DFT results

[r2SCAN] Pt3W [#164]: magnetic moment = 0.00 μB/atom
[the study of adsorption in BEEF-vdW (on RPBE's structures)] Ti4Ta2PtAu3C4 [R-3m], (0001) surface, slab: large: spread of the adsorption energy of H over BEEF-vdW's ensemble = 0.11 eV, spread of the adsorption energy of OH over BEEF-vdW's ensemble = 0.17 eV, spread of the adsorption energy of H less that of OH over BEEF-vdW's ensemble = 0.19 eV
[r²SCAN+rVV10] Na2SnSe3 [Cmc21]: volume = 30.4 Å³/atom
[r2SCAN] Ta3Ir2PtAl2Sb [P-4m2]: density = 12.79 g/cm³, cohesive energy = 6.64 eV/atom
[r2SCAN] O8SnZr3 [#215], neutral vacancy on the O sublattice (V_O): change of the net moment by a vacancy = 0.00 μB
[r2SCAN] CaNi4Zn8 [#139]: formation energy = -0.27 eV/atom
[band alignment in G0W0 (on r²SCAN's bands)] α-niobium oxyphosphate, (001) surface: ionisation energy by G0W0 = 10.64 eV, electron affinity by G0W0 at the most stable face = 5.04 eV
[r2SCAN] Ir7Mg4Si6 [#229]: density = 10.63 g/cm³, energy above competing phases = 74 meV/atom, cohesive energy = 5.65 eV/atom, states at Fermi level = 0.43 per eV per atom
[r2SCAN] CuNi2Zn [#51]: density = 9.09 g/cm³, energy above competing phases = 30 meV/atom, cohesive energy = 3.76 eV/atom, states at Fermi level = 0.75 per eV per atom
[r2SCAN] As2Ir12Ta3 [#21]: magnetic moment = 0.00 μB/atom
[r2SCAN] O6Tl2W [#60], (131) surface (remark: perhaps lowered by a distortion): surface energy = 0.67 J/m2
[r2SCAN] Gd2O24Sr21 [#10] (remark: the magnetic order is undecided): magnetic moment = 0.30 μB/atom
[r2SCAN] FLiMgO [#123]: shear modulus = 96 GPa, Young's modulus = 228 GPa
[r²SCAN+U] AuFeO3 [#62]: shear modulus = 74 GPa, Young's modulus = 192 GPa
[an estimate of Ce³⁺'s light (r²SCAN+U ΔSCF and a learned potential's force constants, scaled to measurement)] Al2BeO7Y2 [#113]: estimated energy of Ce³⁺'s 5d-4f emission = 2.82 eV
[r2SCAN] CoTa [#221]: mean energy of a set of vacancies = 2.43 eV